{"compound": "alpha-AgGaO2", "system": "uniaxial ε_[11-20] = +2%, ε⊥ = 0", "method": "PET-OMAD-S (machine-learned potential)", "remark": "without LO-TO splitting", "highest phonon wavenumber at q = 0 (without LO–TO splitting) [cm^-1]": 627, "experiment": "unstrained AgGaO2 (3-layer polytype, R-3m): highest zone-centre phonon 674 cm⁻¹ (powder, Raman)"}
{"compound": "ordered Sn0.75Ge0.25O2", "space_group": "Pmmm, orthorhombic", "method": "rev-vdW-DF2", "remark": "without LO-TO splitting", "highest phonon wavenumber at q = 0 (without LO–TO splitting) [cm^-1]": 761}
{"compound": "Sb2 Se5 Sn1", "space_group": "P1, triclinic", "system": "ε_biax = -2.4% in the (001) plane, all other strains zero", "method": "SevenNet-l3i5+D3(BJ) (machine-learned potential)", "remark": "without LO-TO splitting", "highest phonon wavenumber at q = 0 (without LO–TO splitting) [cm^-1]": 239}
{"compound": "Ag1 In1 Si1 Te4", "space_group": "I-4, tetragonal", "method": "PBEsol", "remark": "without LO-TO splitting", "highest phonon wavenumber at q = 0 (without LO–TO splitting) [cm^-1]": 349}